With PBEsol, we obtain for CuAu-ordered GaAlN2 (P-4m2) (remark: without LO-TO splitting) a top zone-centre optical mode of 687 cm^-1.
With rVV10, we obtain for GeBi2SeTe3 (R3m) (+2.4% biaxial strain in the (11-20) plane) (remark: without LO-TO splitting) a top zone-centre optical mode of 165 cm^-1.
Calculations on Hf₃B₄ (Immm) with PET-OMAD-S (machine-learned potential) (remark: without LO-TO splitting) yield a top zone-centre optical mode of 696 cm^-1.
Calculations on PbCs₂GeBr₆ (R-3) (at 3 gigapascals) with PBEsol (remark: without LO-TO splitting) yield a top zone-centre optical mode of 184 cm^-1.
With PBEsol, we obtain for MoHgO₄ (C2/c) (under uniaxial strain of +1.6% in the [100] direction) (remark: without LO-TO splitting) a top zone-centre optical mode of 905 cm^-1.
Calculations on MnSi (Pm-3m) with PBEsol (remark: without LO-TO splitting) yield a top zone-centre optical mode of 361 cm^-1. Measurements on MnSi (P213) find a highest zone-centre phonon of 452 cm⁻¹ (single crystal, 17 K, Raman scattering).
Calculations on NbHfCo₄Si₄ (Cmmm) with MACE-MPA-0 (machine-learned potential) (remark: without LO-TO splitting) yield a top zone-centre optical mode of 492 cm^-1.
With r2SCAN, we obtain for SrBa₂O₃ (Immm) (remark: without LO-TO splitting) a top zone-centre optical mode of 329 cm^-1.
Calculations on TaSi₂C₃ (P3m1) (+2% axial strain along [0001] at fixed cross-section) with HSE06 (remark: without LO-TO splitting) yield a top zone-centre optical mode of 782 cm^-1.
With r2SCAN+rVV10, we obtain for 2H-MoTe₂ (P6₃/mmc) (under uniaxial strain of +1% in the [11-20] direction) (remark: without LO-TO splitting) a top zone-centre optical mode of 292 cm^-1. Measurements on unstrained MoTe2 (P63/mmc) find a highest zone-centre phonon of 290 cm⁻¹ (micro-Raman).
With vdW-DF2, we obtain for CrCo2 (P63/mmc) (remark: without LO-TO splitting) a top zone-centre optical mode of 315 cm^-1.
With PET-OMat-S (machine-learned potential), we obtain for GaCu₃Ti₂ (R-3m) (remark: without LO-TO splitting) a top zone-centre optical mode of 331 cm^-1.
Calculations on Mo₇Ta (P4/mmm) with SevenNet-0 (machine-learned potential) (remark: without LO-TO splitting) yield a top zone-centre optical mode of 182 cm^-1.
With PET-MAD-S 1.6 (machine-learned potential), we obtain for Sc₂BaAs₂ (I4/mmm) (remark: without LO-TO splitting) a top zone-centre optical mode of 288 cm^-1.
With HSE06, we obtain for Ba2PdH4 (I4/mmm) (remark: without LO-TO splitting) a top zone-centre optical mode of 1741 cm^-1.
With r2SCAN+rVV10, we obtain for HfTiSSe₃ (P3m1) (at 0.5 gigapascals) (remark: without LO-TO splitting) a top zone-centre optical mode of 325 cm^-1.